Calculations on L12 Ir3Ti [No. 221] with DFT (r2SCAN) yield a plasma energy ħω_p (r2SCAN) of 6.00 eV, a r2SCAN resistivity of a square wire of width 8 nm at 300 K of 24.9 μΩ·cm, a phonon-limited resistivity at 77 K from the Ziman formula (r2SCAN) of 1.93 μΩ·cm, a temperature coefficient of the phonon-limited resistivity at 300 K in r2SCAN of 0.36 % per K, a τ_Drude (300 K, r2SCAN) of 10.3 fs and a resistivity anisotropy ρ_max/ρ_min (r2SCAN) of 1.

With DFT (r2SCAN), we obtain for GaZr2N [No. 194] a plasma energy ħω_p (r2SCAN) of 4.04 eV, a r2SCAN resistivity of a square wire of width 8 nm at 300 K of 44.1 μΩ·cm, a phonon-limited resistivity at 77 K from the Ziman formula (r2SCAN) of 4.49 μΩ·cm, a temperature coefficient of the phonon-limited resistivity at 300 K in r2SCAN of 0.38 % per K, a τ_Drude (300 K, r2SCAN) of 10.3 fs and a ratio of the largest to the smallest principal resistivity of 1.19.

In experiments on YH2 (Fm-3m), the plasma energy is 4.45 eV (film, ellipsometry). With DFT (r2SCAN), we obtain for δ-yttrium dihydride a plasma energy ħω_p (r2SCAN) of 4.75 eV, a r2SCAN resistivity of a square wire of width 8 nm at 300 K of 26.8 μΩ·cm, a phonon-limited electrical resistivity at 77 K from the Ziman formula of 2.08 μΩ·cm, a temperature coefficient of the phonon-limited resistivity at 300 K in r2SCAN of 0.415 % per K, a τ_Drude (300 K, r2SCAN) of 13.6 fs and a resistivity anisotropy ρ_max/ρ_min (r2SCAN) of 1.

With DFT (r2SCAN), we obtain for Hg3Rb [No. 194] a plasma energy ħω_p (r2SCAN) of 4.03 eV, a phonon-limited resistivity at 77 K from the Ziman formula (r2SCAN) of 15.19 μΩ·cm, a temperature coefficient of the phonon-limited resistivity at 300 K in r2SCAN of 0.33 % per K, a Drude relaxation time at 300 K of 5.0 fs, a resistivity anisotropy ρ_max/ρ_min (r2SCAN) of 4.12 and an electrical resistivity due to phonon scattering at 300 K in the direction of highest conductivity, calculated with r²SCAN of 30.16 μΩ·cm.

With DFT (r2SCAN), we obtain for Ti2P [P-62m] a plasma energy ħω_p (r2SCAN) of 2.26 eV, a r2SCAN resistivity of a square wire of width 8 nm at 300 K of 156.8 μΩ·cm, a phonon-limited resistivity at 77 K from the Ziman formula (r2SCAN) of 14.97 μΩ·cm, a relative temperature coefficient of the electron-phonon resistivity, d(ln ρ)/dT, at 300 K of 0.39 % per K, a τ_Drude (300 K, r2SCAN) of 6.5 fs and a resistivity anisotropy ρ_max/ρ_min (r2SCAN) of 1.48.

With DFT (r2SCAN), we obtain for half-Heusler BiNiZr a plasma energy ħω_p (r2SCAN) of 4.25 eV, a r2SCAN resistivity of a square wire of width 8 nm at 300 K of 61.5 μΩ·cm, a phonon-limited resistivity at 77 K from the Ziman formula (r2SCAN) of 10.26 μΩ·cm, a temperature coefficient of the phonon-limited resistivity at 300 K in r2SCAN of 0.35 % per K, a Drude relaxation time at 300 K of 5.2 fs and a resistivity anisotropy ρ_max/ρ_min (r2SCAN) of 1.